First-principles data

| Compound | Symmetry | System | Theory | Remark | Result | observed |
|---|---|---|---|---|---|---|
| Ba1 Cu2 S2 | I4/mmm | +2% uniaxial strain parallel to [100] | DFT-LDA | - | calculated smallest direct gap 0.310 eV | unstrained Ba1 Cu2 S2 (α, Pnma): band gap = 2.3 eV |
| Co1 Ge1 Ni2 Si2 | Pm | - | LAK | - | volume 12.0 Å³ per atom | - |
| Al2 Cu1 Rh1 | P4mm | - | MACE-MPA-0 (machine-learned potential) | - | volume 14.0 Å³ per atom | - |
| In1 P1 | R-3m | - | SevenNet-l3i5 (machine-learned potential) | - | volume 27.1 Å³ per atom | In1 P1 (F-43m): volume = 25.27 Å³/atom (diffraction) |
| Mg1 O3 Zn2 | P3m1 | biaxially strained by +1.5% in the (10-10) plane | PET-OMat-S (machine-learned potential) | - | volume 12.5 Å³ per atom | - |
| Mo3 W1 | P4/mmm | - | PET-MAD-S 1.6 (machine-learned potential) | - | formation energy 0.00 eV per atom | - |
| N3 Nb1 Ti2 | Pmmm | under +1.5% shear between [001] and [010] | r2SCAN meta-GGA | - | mean distance to the nearest neighbour 2.137 Å; shortest distance from N to its first shell of neighbours 2.098 Å; longest distance from N to its first shell of neighbours 2.177 Å | - |
| O6 Re1 W1 | P4/mmm | biaxially strained by -3.6% in the (001) plane | GGA-PBE | doubtful | shortest distance from O to its first shell of neighbours 1.831 Å | - |
| Ga2 In1 O6 Y1 | Cm | -2.4% uniaxial strain parallel to [100] | GGA-PBE | - | electron effective mass 0.27 electron masses | - |
| YBCO (YBa2Cu3O7) | - | +1% biaxial strain in the (001) plane | r²SCAN+D3(BJ) | - | density of states within about 0.4 eV of the Fermi level 0.264 states/eV per atom | - |
| AlB2P2Sb | P3m1 | at 10 GPa | PBE+D3(BJ) | doubtful: the gap is so narrow that the bands may be crossed or inverted | calculated smallest direct gap 0.868 eV | - |
| Ag3 Cu3 Sn2 | Pmm2 | biaxially strained by +1% in the (001) plane | GGA-PBEsol | - | volume 16.3 Å³ per atom | - |
| Ag1 K1 N2 O4 | Cm | - | PBE+D3(BJ) | - | calculated smallest direct gap 1.981 eV | - |
| ScTaN2 | P63/mmc | +0.75% shear strain between [11-20] and [0001] | revTPSS | - | density of states within about 0.2 eV of the Fermi level 0.015 states/eV per atom | - |
| D023 MnPd3 | - | alternating spin-up and spin-down (001) planes | GGA-PBE | - | largest spin moment on one atom 3.920 μB; energy relative to the ferromagnetic start -64.10 meV per Mn atom | MnPd3 (I4/mmm): ordered moment = 4 μB (for Mn, give or take 0.2, by neutron diffraction, on a polycrystal) |
| Si1 Ti1 | I-4m2 | - | GGA-PBEsol | doubtful | mean distance to the nearest neighbour 2.491 Å; lattice constant a 4.797 Å | - |
| Bi2 Pb1 Sn1 | P-6m2 | - | WC | doubtful: it includes the strain energy of another functional's geometry | formation energy 0.18 eV per atom | - |
| Re1 S4 Ti1 | P-6m2 | external pressure of 1 GPa | optB86b-vdW | - | density of states within about 0.2 eV of the Fermi level 0.728 states/eV per atom | - |
| Mo1 S1 Se3 W1 | P3m1 | - | GFN1-xTB (tight binding) | doubtful: it relaxed to a cell whose proportions differ from the given one's by over 8% | calculated smallest direct gap 0.940 eV | - |
| I1 Na1 Pb2 S6 | Fm-3m | - | SevenNet-0 (machine-learned potential) | - | volume 24.9 Å³ per atom | - |
| SnReSe4 | P-6m2 | +1.6% biaxial strain in the (0001) plane | r2SCAN meta-GGA | - | density of states within about 0.2 eV of the Fermi level 0.381 states/eV per atom | - |
| Al1 As3 In3 Sb1 | P3m1 | - | GGA-PBEsol | - | elastic constant C44 21.23 GPa; Poisson's ratio (Hill average) 0.302; Vickers hardness (empirical estimate) 3.725 GPa; longitudinal speed of sound in a polycrystal 4.068 km/s; transverse speed of sound in a polycrystal 2.167 km/s; elastic Debye temperature 236.4 K | - |
| ZrTiS4 | P-4m2 | - | r2SCAN meta-GGA | - | density 3.779 g/cm³; mean distance to the nearest neighbour 2.478 Å; lattice constant a 4.312 Å; lattice constant c 6.318 Å; mean distance from the S site to its 2 nearest neighbours 2.478 Å | - |
| Ti3AlC2 MAX phase | - | biaxially strained by -1% in the (0001) plane | r2SCAN meta-GGA | - | strain normal to the (0001) plane 0.446 % | - |
| Au1 Hf1 P1 Si1 | P4/nmm | - | PET-OMAD-S (machine-learned potential) | - | volume 16.4 Å³ per atom | - |
| Bi1 Li1 O3 | R-3c | - | GGA-PBEsol | - | shear modulus (Hill average) 64.95 GPa; Young's modulus (Hill average) 164.2 GPa; elastic constant C11 206.5 GPa; elastic constant C12 75.08 GPa; elastic constant C13 79.19 GPa | - |
| HP-LaPdSn | - | - | GGA-PBEsol | - | density 8.694 g/cm³; mean distance to the nearest neighbour 2.928 Å; lattice constant a 7.590 Å; lattice constant c 4.181 Å; mean distance from the Pd site to its 9 nearest neighbours 2.998 Å | - |
| AgLiCl2 | R-3m | +0.5% uniaxial strain along [0001] | PBE+D3 | - | volume 19.3 Å³ per atom | - |
| MoVSSe3 | P3m1 | +1% biaxial strain in the (0001) plane | PBE+D3(BJ) | - | magnetic moment 0.13 μB per atom | - |
| N1 Sc1 | P63/mmc | - | PBE0 | - | calculated band gap 2.12 eV | N1 Sc1 (Fm-3m): band gap = 0.9 eV |
| MoReS2Se2 | - | sheet, +0.8% biaxial strain in its plane | GGA-PBEsol | - | work function 4.37 eV | - |
| SnSiO4 | P-3m1 | - | PBE0 | - | calculated band gap 4.24 eV | - |